Simulation summary

lacunar spinel Mo4GaSe8, +0.5% biaxial strain in the (111) plane; PBEsol (remark: doubtful: the cells may differ in a second way, such as a distortion that only some of them made, so their differences needn't come from the stated change); magnetization M 0.1 μB/atom
rock salt HoAs; PBE (remark: not the ground state); magnetization M 1.9 μB/atom
rhombohedral RhCo3 in R-3m; AM05; magnetization M 1.5 μB/atom
tetragonal Ti10FeSb5 in I422; PBE; magnetization M 0.1 μB/atom
trigonal CrFeBi2 in P-3m1, on the lattice of CrFeSb2; optB88-vdW; magnetization M 0.7 μB/atom
trigonal CdCu5O6 in P3m1; PBE; magnetization M 0.2 μB/atom
L21 Fe2CoGa in Fm-3m; r2SCAN; magnetization M 1.8 μB/atom; vs observed: saturation moment per atom = 1.27 μB (L2_1)
rhombohedral Co4Al3Si in R3, -0.8% biaxial strain in the (0001) plane; r2SCAN; magnetization M 0.3 μB/atom
hexagonal FeTaP2I2 in P-6m2, -1.6% biaxial strain in the (0001) plane; vdW-DF-cx; magnetization M 0.2 μB/atom
Zr2Fe3Ga in P63/mmc; PBEsol; magnetization M 0.6 μB/atom
Heusler FeCo2Ge; WC; magnetization M 1.3 μB/atom; vs observed: saturation moment per atom = 1.42 μB (polycrystal, saturation magnetisation at 5 K)
tetragonal RbYCr2O6 in P4/mmm; HSE06; magnetization M 0.4 μB/atom
B2 CoTi; r2SCAN; magnetization M 0.4 μB/atom
HfVS2Se2, nanosheet; revPBE; magnetization M 0.2 μB/atom
MnS in P63/mmc, at 2 GPa; rSCAN; magnetization M 1.2 μB/atom
tetragonal Fe8Co7Ni in P4/mmm, at 9 GPa; LDA (VWN); magnetization M 2.1 μB/atom
rhombohedral Ta4CrC5 in R-3m; LDA; magnetization M 0.0 μB/atom
rutile-type VF2; HSE03; magnetization M 1.0 μB/atom
orthorhombic MnFe2Pd3Ni6 in Pmm2, +2.4% biaxial strain in the (001) plane, other dimensions held; optB88-vdW; magnetization M 1.2 μB/atom
tetragonal Ba4Co6WO16 in I-4m2; r2SCAN; magnetization M 0.5 μB/atom
BaYMnO4 in Pnma; PBE+U; magnetization M 0.0 μB/atom
trigonal VNb3S4Se4 in P-3m1; LDA; magnetization M 0.0 μB/atom
tetragonal Ir2RhCoAl4 in P4/mmm; r2SCAN; magnetization M 0.1 μB/atom
tetragonal Pb2FeGe2O7 in P-421m; PBE+U; magnetization M 0.0 μB/atom